Computed values

DFT (PBEsol) predicts that the (100) facet of matlockite (PbFCl) (10.0 Å film) has an ionization energy of 6.2 eV.
DFT-LDA gives the (10-10) facet of InAlO3 [No. 194] (8.5 Å film) (remark: doubtful: it includes the strain energy of another functional's geometry) a surface energy of 1.2 J/m2.
DFT (PBEsol) gives the (11-20) surface of Fe2Ni2AsP [R-3m] (5.6 Å film) a net magnetic moment of 0.5 μB/atom.
revPBE+D3(BJ) gives the (010) surface of Cd4SSe3 [Cm] (4.3 Å film) an ionization energy of 5.8 eV.
SevenNet-0+D3(BJ) (machine-learned potential) predicts that Sr6PbSnO2 [No. 123] has a volume of 27 Å³/atom.
DFT-LDA gives a free-standing 2D crystal of rhombohedral Bi2Te3 [No. 166] (2 layers) an ionization energy of 5.1 eV. Experiment gives Bi2Te3 (R-3m) an ionisation energy of 5.3 eV (photoemission threshold).
r²SCAN+rVV10 gives a rubidium atom occupying a potassium lattice site (site 2 of 2) in K2MoO4 [No. 2] (1 in 8) a calculated widest gap near the Fermi level of 4.741 eV and a calculated gap between filled and empty levels of 4.741 eV.
DFT (PBE) gives a fluorine atom occupying an oxygen lattice site (next to 2 Ge and 1 Si) in ordered Ge0.5Si0.5O2 [No. 65] (1 in 16) a lattice constant a of 6.258 Å, a lattice constant b of 6.252 Å, a lattice constant c of 2.827 Å, a mean distance from the doped site to its 3 nearest neighbours of 2.031 Å and a change in volume per atom of 3.964 %.
DFT (PBEsol) gives CoCu [No. 194] a density of states within about 0.2 eV of the Fermi level of 0.993 states/eV per atom, a mean Fermi velocity of 3.145 10⁵ m/s, a spin polarisation near the Fermi level of -66.49 %, a largest spin moment on one atom of 1.612 μB, a shear modulus (Hill average) of 74.96 GPa and a Young's modulus (Hill average) of 199.6 GPa.
SevenNet-l3i5+D3(BJ) (machine-learned potential) gives Ca4Hf3SnO12 [No. 2] a transverse speed of sound in a polycrystal of 3.650 km/s and an elastic Debye temperature of 518.8 K.
SevenNet-l3i5 (machine-learned potential) gives RbLiF2 [C2/c] a volume of 17 Å³/atom. In experiments on RbLiF2 (C2/c), the volume is 15.92 Å³/atom (diffraction).
DFT (PBE) gives the (11-20) surface of Al4BiAs2Sb [R3m] (4.3 Å film) a surface energy of 0.4 J/m2.
DFT (PBEsol) gives an iodine atom occupying a selenium lattice site in pyrite-type PdSe2 (1 in 16) a density of states within about 0.4 eV of the Fermi level of 0.546 states/eV per atom.
PET-OMAD-S (machine-learned potential) gives a free-standing 2D crystal of Al5GaSe3S3 a highest zone-centre vibration of the computed cell of 467.5 cm⁻¹ and an energy of mixing from Ga2SeS and Al2SeS as such sheets of -4.619 meV/atom.
PET-MAD-S 1.6 (machine-learned potential) gives the (110) surface of PtInAl [F-43m] (8.8 Å film) a surface energy of 1.1 J/m2.
DFT (PBE) gives CdMn2S4 [No. 227] (remark: not the ground state) a volume of 20 Å³/atom.
DFT (PBEsol) gives neutral antimony on the bismuth site in BiSb [No. 160] (32-atom cell, Bi-rich) a formation energy of 0.0 eV.
DFT (PBEsol) predicts that rutile HfO2 [No. 136] has a volume of 12 Å³/atom. Experiment gives HfO2 (P21/c) a volume of 11.53 Å³/atom (diffraction).
DFT (PBEsol) gives the (001) surface of HfTiO4 [C2/m] (21.6 Å film) a calculated band gap of 2.6 eV. In experiments on HfTiO4 (orthorhombic, Pbcn), the optical gap is 3.42 eV (film, annealed, indirect allowed transition, XPS Hf:Ti 0.38:0.62, optical absorption).
PBE+D3(BJ) gives a free-standing 2D crystal of ordered WS1.5Se0.5 [No. 8] (1 layer) (remark: doubtful) an ionization energy of 5.3 eV.
SevenNet-0 (machine-learned potential) predicts that Al4NiAg3 [No. 166] has a shear modulus (Hill average) of 27.18 GPa, a Young's modulus (Hill average) of 75.61 GPa, an elastic constant C11 of 133.2 GPa, an elastic constant C12 of 96.22 GPa, an elastic constant C13 of 98.46 GPa and an elastic constant C33 of 215.1 GPa.
vdW-DF-cx predicts that brucite H2MgO2 has a calculated band gap of 4.6 eV.
DFT-LDA gives the (010) facet of CuGaSSe [No. 9] (15.4 Å film) an ionization energy of 5.3 eV.
r²SCAN+rVV10 predicts that a carbon atom occupying a nitrogen lattice site in ZrN [No. 139] (under -0.75% of biaxial strain in the (001) plane, 25% C) has a density of states within about 0.4 eV of the Fermi level of 0.265 states/eV per atom.
DFT (PBEsol) gives CoCuAl2 [Pmn21] a density of states within about 0.2 eV of the Fermi level of 0.470 states/eV per atom.
PBE+D4 gives BiSb5Te5Se [No. 156] a volume of 31 Å³/atom.
MS2 gives TiNiGe [Pnma] a volume of 14 Å³/atom.
DFT (PBE) predicts that a neutral Mn vacancy in CsCl-type MnHg [Pm-3m] (32-atom cell) has a density of states within about 0.4 eV of the Fermi level of 0.635 states/eV per atom, a spin polarisation near the Fermi level of -2.23 %, a net spin moment of the cell of 4.182 μB and a largest spin moment on one atom of 3.931 μB.
PET-OMAD-S (machine-learned potential) predicts that the (110) facet of SnTiO4 [No. 109] (7.1 Å film) has a surface energy of 1.0 J/m2.
r²SCANh predicts that InGaAl4N6 [No. 8] has a calculated band gap of 3.5 eV.
DFT (PBE) gives a copper atom occupying a zinc lattice site (site 1 of 2) in ordered Mg0.25Zn0.75O [No. 38] (1 in 12) a net spin moment of the cell of 0.999 μB and a largest spin moment on one atom of 0.567 μB.
DFT (PBEsol) gives the (10-11) facet of Fe2Ni [No. 164] (5.9 Å film) a surface energy of 2.4 J/m2.